crystal & symmetry & system & theory & remark & result & experiment \\
\hline
orthorhombic ordered Ge0.25Si0.75 & Pmn21 & biaxial ε∥ = -1.5%, (010) plane & DFT (PBEsol) & - & volume 20.2 Å³/atom & - \\
cubic intermetallic AuIn2 & Fm-3m & biaxial ε∥ = -1%, (001) plane & DFT (PBEsol) & - & calculated band gap 0.00 eV & unstrained AuIn2 (Fm-3m): band gap = 0 eV (a metal, no gap) \\
monoclinic palladium nickel germanide (Pd3NiGe4) & Pm & - & DFT (PBE) & - & calculated band gap 0.00 eV & - \\
trigonal intermetallic Hf3NbFe8 & P3m1 & nonmagnetic calculation & DFT (PBE) & doubtful & lattice constant c 7.957 Å & - \\
TiWN2 & P-6m2 & - & DFT (PBEsol) & - & energy of formation -1.19 eV/atom & - \\
Zn2GaAl3O8 & Cm & +2.4% biaxial strain in the (100) plane & DFT-LDA & - & mean electron mass 0.29 m_e & - \\
trigonal Ag5InSbO6 & P312 & - & DFT (PBEsol) & - & density 8.003 g/cm³; mean distance to the nearest neighbour 2.124 Å; lattice constant a 5.680 Å; lattice constant c 6.475 Å; mean distance from the Sb site to its 6 nearest neighbours 2.038 Å & - \\
tetragonal sodium gold telluride (NaAuTe) & P4/nmm & - & PBE+SOC & - & volume 25.8 Å³/atom & NaAuTe (P63/mmc): volume = 25.54 Å³/atom (diffraction) \\
trigonal Se & P3121 & biaxial ε∥ = +1.5%, (0001) plane & PET-OMat-S+D3(BJ) (machine-learned potential) & - & energy relative to the unstrained cell 1.023 meV/atom; mean in-plane stress, positive in tension 0.432 GPa & - \\
orthorhombic ordered Ga0.2Al0.8P & Imm2 & - & PET-OMAD-S (machine-learned potential) & - & volume 20.4 Å³/atom & - \\
orthorhombic intermetallic EuZnAl & Pnma & - & PBE+U & - & volume 23.5 Å³/atom & - \\
rhombohedral B6N5P & R3 & biaxial ε∥ = -3.6%, (0001) plane & HSE06@PBE & - & calculated band gap 4.30 eV & - \\